Calculated properties

We ran PBEsol on trigonal ordered CsLaS0.5Se1.5 (P3m1, #156) (under biaxial strain of +0.75% in the (0001) plane) and found that its static k value is 12.9. When TaNbRu2 (P4/mmm) is calculated with PBEsol, the a is 3.028 angstrom, the c-axis length is 6.786 angstrom, the calculated density is 12.70 g/cm³ and the average distance from each atom to its closest neighbor is 2.697 angstrom. We ran LAK on cubic CaCuPtSr (F-43m, #216) and found that its calculated energy gap is 0.00 eV. We ran EAM (force field) on tetragonal FeNiPt2 (P4/mmm, #123) (+1% biaxial strain in (001), no Poisson relaxation) (remark: without LO-TO splitting) and found that its maximum zone-center phonon frequency (no LO-TO splitting) is 231 cm-1. We ran DD-r2SCANH on V2O5 (P-1) (+2% uniaxial strain along [100], other dimensions held) and found that its calculated minimum direct band gap is 3.962 eV. In experiments on unstrained V2O5 (Pmmn), the smallest direct gap is 2.3 eV (powder, diffuse reflectance). When tetragonal RuTa5 (P4/mmm, #123) is calculated with PBEsol, the (ρλ)_c is 17.23 10⁻¹⁶ Ω m². We ran PBEsol+D3 on trigonal ordered In0.5Ga0.5S0.5Te0.5 (P-3m1, #164) and found that its B_0 is 33 GPa. We ran PBEsol on orthorhombic CGe3Si6Sn2 (Fmm2, #42) and found that its S-wave velocity of the polycrystalline material is 3.054 km/s and its Θ_D (elastic) is 364.6 K.